Calculated properties

Formula; Space group; System; Functional; Remark; Result; expt.
niobium pentoxide (Nb₂O₅); Cmmm; uniaxial strain ε = +1.6% along [100]; DFT (r2SCAN); doubtful: it includes the strain energy of another functional's geometry; ΔE vs. the undeformed cell -1.087 meV per atom; -
WMoSe4; C2/m; -4.5% uniaxial strain along [010], other dimensions held; optB88-vdW; doubtful; average electron effective mass 0.45 m₀; -
YSc₂In₂N₅; Imm2; uniaxial strain ε = +0.5% along [100]; DFT (PBE); -; "unit-cell parameter a 3.325 Å; unit-cell edge length b 4.703 Å; cell length c 16.44 Å; density 6.180 g/cm³; mean distance to the closest neighbouring atom 2.305 Å; min. In–1NN distance 2.321 Å"; -
TaNbP₂; Imm2; -1% equibiaxial strain in (010); DFT (PBEsol); without LO-TO splitting; highest phonon wavenumber at q = 0 (without LO–TO splitting) 406 cm⁻¹; -
hexagonal sodium antimonide; P6₃/mmc; +1.6% equibiaxial strain in (0001); PET-OMAD-S (machine-learned potential); without LO-TO splitting; highest phonon wavenumber at q = 0 (without LO–TO splitting) 196 cm⁻¹; -
SnGe₂Se₃; P-3m1; +1% equibiaxial strain in (0001); DFT (PBE); -; "ΔE vs. the undeformed cell 1.296 meV per atom; average in-plane stress (tensile positive) 0.906 GPa"; -
Ga₂AlAs₃; P3m1; ε_biax = -2.25% in the (0001) plane, all other strains zero; GFN1-xTB (tight binding); -; "ΔE vs. the undeformed cell 11.29 meV per atom; average in-plane stress (tensile positive) -3.719 GPa"; -
In₃AlGa₂P₆; P31m; -; DFT (PBEsol); -; "transverse wave speed cT in a polycrystalline solid 3.011 km/s; Debye characteristic temperature from elastic data 352.5 K"; -
TiSiC₂; P6₃mc; -; SevenNet-l3i5 (machine-learned potential); -; "polycrystalline shear modulus in the Voigt-Reuss-Hill approximation 56.19 GPa; E_Hill 151.4 GPa; second-order elastic constant C11 260.8 GPa; second-order elastic constant C12 108.4 GPa; second-order elastic constant C13 127.7 GPa; second-order elastic constant C33 239.7 GPa"; -
InAl₅P₂As₄; Pmm2; +1.2% equibiaxial strain in (010); DFT (PBEsol); -; "longest In bond length in the first coordination shell 2.605 Å; strain perpendicular to the (010) plane -0.751 %"; -
Ag₂TaSbO₆; R-3; sheared by +1.8% between the [1-100] and [0001] axes; DFT (PBE); -; calculated Eg (direct) 1.685 eV; -
ZrWN2; P4/mmm; -; DFT (PBEsol); -; "density 11.62 g/cm³; mean distance to the closest neighbouring atom 2.211 Å; unit-cell parameter a 3.129 Å; cell length c 4.423 Å; mean bond length between the W site and its 6 nearest neighbours 2.212 Å"; -
TlI-type silver chloride; -; -; rev-vdW-DF2; -; calculated E_gap 0.41 eV; AgCl (phase not stated): band gap 3.2 eV (50 K)
S; P3121; -; vdW-DF-cx; -; atomic volume 23.4 A^3/atom; S (Fddd): volume 25.32 Å³/atom (diffraction)
beryllium oxide (BeO); F-43m; +1.6% equibiaxial strain in (111); Tersoff (force field); -; atomic volume 7.6 A^3/atom; unstrained BeO (P63mc): volume 6.90 Å³/atom (diffraction)
alpha-silicon nitride; P31c; -1.5% equibiaxial strain in (10-10); DFT (PBE); -; calculated Eg (direct) 4.632 eV; unstrained Si3N4 (P31c): optical gap 5.6 eV (powder, diffuse reflectance edge)
ScInN₂; R-3m; -; DFT (PBEsol); -; "unit-cell parameter a 3.234 Å; cell length c 31.38 Å; density 6.584 g/cm³; mean distance to the closest neighbouring atom 2.266 Å"; -
WMo₃S₃Se₅; P3m1; +1.6% equibiaxial strain in (0001); PBE+D3(BJ); -; "unit-cell parameter a 3.280 Å; cell length c 24.87 Å; density 6.899 g/cm³; mean distance to the closest neighbouring atom 2.478 Å; min. S–1NN distance 2.421 Å; longest S bond length in the first coordination shell 2.427 Å"; -
Al₂PAs; R3m; -; GFN1-xTB (tight binding); without LO-TO splitting; highest phonon wavenumber at q = 0 (without LO–TO splitting) 393 cm⁻¹; -
Pb₂FeNbO₆; P4/mmm; -1.6% equibiaxial strain in (001); SCAN; -; magnetic moment per atom 0.47 μB/atom; -
HZO (HfZrO₄); Pc; +1.5% equibiaxial strain in (001); DFT (PBE); -; "ΔE vs. the undeformed cell 5.952 meV per atom; average in-plane stress (tensile positive) 5.535 GPa"; -
Ge₂PBr; -; 2D slab, under an in-plane biaxial strain of -1%; HSEsol; -; VBM depth below vacuum 5.63 eV; -
palladium disulfide (PdS₂); Pbca; -; optB88-vdW; doubtful: it includes the strain energy of another functional's geometry; formation energy -0.40 eV atom⁻¹; formation enthalpy -19 kcal/mol
CdZnGa₄O₈; F-43m; uniaxial strain ε = -1.2% along [110]; HSE06@PBE; -; calculated Eg (direct) 3.576 eV; -
bismuth scandate (BiScO₃); P3m1; -; MS2; -; calculated Eg (direct) 1.413 eV; -
FeCoNi; I4mm; -2% biaxial strain in the (100) plane; DFT (PBE); -; "cell length c 10.61 Å; density 8.766 g/cm³; mean distance to the closest neighbouring atom 2.440 Å; min. Fe–1NN distance 2.440 Å; longest Fe bond length in the first coordination shell 2.538 Å; strain perpendicular to the (100) plane 1.919 %"; -
Sr₃SSe₂; P-6m2; -; PET-OMat-S+D3(BJ) (machine-learned potential); -; "polycrystalline shear modulus in the Voigt-Reuss-Hill approximation 27.42 GPa; E_Hill 68.46 GPa; second-order elastic constant C11 75.78 GPa; second-order elastic constant C12 30.02 GPa; second-order elastic constant C13 25.50 GPa; second-order elastic constant C33 95.82 GPa"; -
PtCoO2; R-3m; -; DFT (PBEsol); doubtful; DOS within ~0.2 eV of EF 0.148 states/eV per atom; -
Bi₃AlO₆; R3; -; DFT (PBE); doubtful: the cell is unstable against strain in DFT; "second-order elastic constant C11 137.9 GPa; second-order elastic constant C12 116.7 GPa; second-order elastic constant C13 53.53 GPa; second-order elastic constant C33 89.30 GPa; second-order elastic constant C44 15.13 GPa"; -
magnesium sulfide (MgS); P6₃mc; -; mBJ; -; directional harmonic mean hole mass ⟨1/mh*⟩⁻¹ 1.020 m₀; -
In₂Ga₂AlN₅; I-4m2; -; DFT (PBE); -; atomic volume 13.1 A^3/atom; -
WMoGe₂Si₂; Cm; +1.2% equibiaxial strain in (010); DFT (r2SCAN); -; atomic volume 14.5 A^3/atom; -